Calculated properties

1. hexagonal LiO in P63/mmc, +1% biaxial strain in the (11-20) plane: DFT-LDA ε∞ (isotropic average) 3.172, zero-frequency electronic refractive index (directional average) 1.781
2. ZnTe, +2.25% shear strain between [001] and [110]: DFT (PBEsol) (remark: doubtful) ε∞ (isotropic average) 9.082, zero-frequency electronic refractive index (directional average) 3.014 [experiment: unstrained ZnTe (sphalerite, F-43m): electronic permittivity 7.28; unstrained ZnTe (zincblende, F-43m): refractive index 2.8 (at 1030 nm)]
3. B1 RaSe: GAM ε∞ (isotropic average) 4.866, zero-frequency electronic refractive index (directional average) 2.206, birefringence Δn (ne − no) 0.000
4. Y₃BiO₄Se₂ in Amm2, #38: DFT (PBEsol) ε∞ (isotropic average) 7.404, zero-frequency electronic refractive index (directional average) 2.721
5. CdTa2O6 in Imm2, on the lattice of ZnTa2O6: r²SCAN+D3(BJ) ε∞ (isotropic average) 5.117, zero-frequency electronic refractive index (directional average) 2.262
6. CaAl₂S₄ in Cccm, #66: r2SCAN meta-GGA ε∞ (isotropic average) 4.521, zero-frequency electronic refractive index (directional average) 2.126
7. LaY3Pd4O10 in Pm, +2.4% biaxial strain in the (001) plane: DFT (PBEsol) (remark: doubtful) ε∞ (isotropic average) 7.608, zero-frequency electronic refractive index (directional average) 2.758
8. chalcopyrite MgSiP₂, -2% uniaxial strain along [110]: r²SCAN+D3(BJ) ε∞ (isotropic average) 7.710, zero-frequency electronic refractive index (directional average) 2.777 [experiment: unstrained MgSiP2 (I-42d): electronic permittivity 7.423 (single crystal, in the basal plane, ellipsometry)]
9. BaGeO3 in P212121: r²SCAN+D3(BJ)-ATM ε∞ (isotropic average) 3.074, zero-frequency electronic refractive index (directional average) 1.753 [experiment: BaGeO3 (hexagonal): refractive index 1.678 (at 589 nm, least principal value)]
10. CaPbF6 in R-3: DFT (PBEsol) ε∞ (isotropic average) 2.981, zero-frequency electronic refractive index (directional average) 1.727, birefringence Δn (ne − no) 0.112
11. SbP₃ in R3, #146: r2SCAN meta-GGA (remark: doubtful) ε∞ (isotropic average) 17.54, zero-frequency electronic refractive index (directional average) 4.188
12. LiCuInAlS₄ in I4̄, #82: DFT (PBEsol) ε∞ (isotropic average) 6.288, zero-frequency electronic refractive index (directional average) 2.508
13. Fr₂LuAgI₆ in Fm3̄m, #225: DFT (PBEsol) ε∞ (isotropic average) 4.708, zero-frequency electronic refractive index (directional average) 2.170, birefringence Δn (ne − no) 0.000
14. Sr4Te3S in Pm-3m: DFT (PBEsol) ε∞ (isotropic average) 5.938, zero-frequency electronic refractive index (directional average) 2.437, birefringence Δn (ne − no) 0.000
15. Na₂UO₄ in I4/mmm, #139: BLYP ε∞ (isotropic average) 3.787, zero-frequency electronic refractive index (directional average) 1.946, birefringence Δn (ne − no) -0.296
16. ScHfTaO₆ in P4₂nm, #102, +4.5% uniaxial strain along [100], other dimensions held: r²SCAN+D3(BJ) ε∞ (isotropic average) 4.660, zero-frequency electronic refractive index (directional average) 2.159
17. RbKCaPbO4 in P2/m: DFT (PBEsol) (remark: doubtful) ε∞ (isotropic average) 4.300, zero-frequency electronic refractive index (directional average) 2.074
18. CdMgZnTe3 in Cm: DFT (PBEsol) ε∞ (isotropic average) 7.625, zero-frequency electronic refractive index (directional average) 2.761
19. Ba₂Cu₂Cd₂S₅ in C2/m, #12: DFT (PBEsol) (remark: doubtful) ε∞ (isotropic average) 7.332, zero-frequency electronic refractive index (directional average) 2.708
20. AgZn₂AlSe₄ in I4̄2m, #121: r2SCAN meta-GGA ε∞ (isotropic average) 6.344, zero-frequency electronic refractive index (directional average) 2.519
21. Li2RbPS4 in I-42m: r2SCAN meta-GGA ε∞ (isotropic average) 3.777, zero-frequency electronic refractive index (directional average) 1.943, birefringence Δn (ne − no) 0.011
22. BaSrBiSbO₆ in Cm, #8: DFT (PBEsol) ε∞ (isotropic average) 5.351, zero-frequency electronic refractive index (directional average) 2.313
23. SnPbSi₂O₈ in C2/m, #12: DFT (PBEsol) (remark: doubtful) ε∞ (isotropic average) 4.888, zero-frequency electronic refractive index (directional average) 2.211
24. Ba₂Cu₂SSe₂ in C2/m, #12: r2SCAN meta-GGA (remark: doubtful) ε∞ (isotropic average) 7.211, zero-frequency electronic refractive index (directional average) 2.685
25. K2Cd2STe2 in C2/m: r2SCAN meta-GGA ε∞ (isotropic average) 5.194, zero-frequency electronic refractive index (directional average) 2.279
26. Fr₂KLaI₆ in Fm3̄m, #225: r2SCAN meta-GGA ε∞ (isotropic average) 3.030, zero-frequency electronic refractive index (directional average) 1.740, birefringence Δn (ne − no) 0.000
27. NaLiCdTiO4 in I-4: r²SCAN+D3(BJ) ε∞ (isotropic average) 3.397, zero-frequency electronic refractive index (directional average) 1.843, birefringence Δn (ne − no) 0.050
28. BeCdSn₂P₄ in I4̄, #82: r²SCAN+D3(BJ) (remark: doubtful) ε∞ (isotropic average) 10.27, zero-frequency electronic refractive index (directional average) 3.205
29. chalcopyrite AgAlTe₂: r2SCAN meta-GGA ε∞ (isotropic average) 7.582, zero-frequency electronic refractive index (directional average) 2.753
30. PbFCl-type LaSeF in P4/nmm, #129: DFT-LDA (remark: doubtful) ε∞ (isotropic average) 6.725, zero-frequency electronic refractive index (directional average) 2.593
31. Rb₂CdZrO₄ in I4̄, #82: r2SCAN meta-GGA ε∞ (isotropic average) 3.107, zero-frequency electronic refractive index (directional average) 1.763, birefringence Δn (ne − no) -0.043
32. YCuS₂ in P2/m, #10: r²SCAN+D3(BJ) ε∞ (isotropic average) 7.495, zero-frequency electronic refractive index (directional average) 2.738